1. InAl5SbAs5 (Pmm2): DFT-PBEsol aggregate compressional wave velocity V_P 5.170 km s⁻¹, polycrystalline transverse sound velocity 2.869 km s⁻¹, Θ_D (elastic) 326.7 K
2. MnRhTe (F4̄3m): SevenNet-l3i5 (machine-learned potential) aggregate compressional wave velocity V_P 4.105 km s⁻¹, polycrystalline transverse sound velocity 1.291 km s⁻¹, Θ_D (elastic) 162.4 K
3. L12 AgCu₃: HSE12s aggregate compressional wave velocity V_P 4.143 km s⁻¹, polycrystalline transverse sound velocity 2.074 km s⁻¹, Θ_D (elastic) 289.8 K
4. MoCo4Pt (F-43m): EAM (force field) aggregate compressional wave velocity V_P 5.121 km s⁻¹, polycrystalline transverse sound velocity 2.524 km s⁻¹, Θ_D (elastic) 362.7 K
5. Cs₂TlAlCl₆ (Fm3̄m), fixed Cs₂TlRhCl₆ cell: PET-OMAD-S+D3(BJ) (machine-learned potential) aggregate compressional wave velocity V_P 3.374 km s⁻¹, polycrystalline transverse sound velocity 1.605 km s⁻¹, Θ_D (elastic) 177.5 K
6. Hf₂ZnAl (Amm2): DFT-PBEsol aggregate compressional wave velocity V_P 4.647 km s⁻¹, polycrystalline transverse sound velocity 2.710 km s⁻¹, Θ_D (elastic) 340.4 K
7. zincblende zinc polonide: DFT-r2SCAN aggregate compressional wave velocity V_P 3.088 km s⁻¹, polycrystalline transverse sound velocity 1.658 km s⁻¹, Θ_D (elastic) 174.3 K
8. Fe₂Au₅Si (Pbam): DFT-r2SCAN (remark: not the ground state) aggregate compressional wave velocity V_P 3.410 km s⁻¹, polycrystalline transverse sound velocity 1.280 km s⁻¹, Θ_D (elastic) 171.3 K
9. ZrRhGa (P6̄m2): DFT-r2SCAN aggregate compressional wave velocity V_P 5.086 km s⁻¹, polycrystalline transverse sound velocity 2.393 km s⁻¹, Θ_D (elastic) 312.9 K
10. Li₂Ti₃NbO₈ (P4₃32): PET-OMat-S (machine-learned potential) aggregate compressional wave velocity V_P 6.471 km s⁻¹, polycrystalline transverse sound velocity 3.187 km s⁻¹, Θ_D (elastic) 477.6 K
11. MnAl2 (P4/mmm): DFT-r2SCAN aggregate compressional wave velocity V_P 7.071 km s⁻¹, polycrystalline transverse sound velocity 4.389 km s⁻¹, Θ_D (elastic) 568.5 K
12. ceria (cerium(IV) oxide): PET-OMat-S (machine-learned potential) aggregate compressional wave velocity V_P 6.187 km s⁻¹, polycrystalline transverse sound velocity 3.181 km s⁻¹, Θ_D (elastic) 444.4 K; vs measured: longitudinal speed of sound = 6.357 km/s (cubic fluorite, ceramic, ultrasonic time of flight in Paris-Edinburgh press), transverse speed of sound = 3.39 km/s (cubic fluorite, ceramic, ultrasonic time of flight in Paris-Edinburgh press), Debye temperature = 455 K (polycrystal, calorimetric, T^3 term of the heat capacity below 10 K)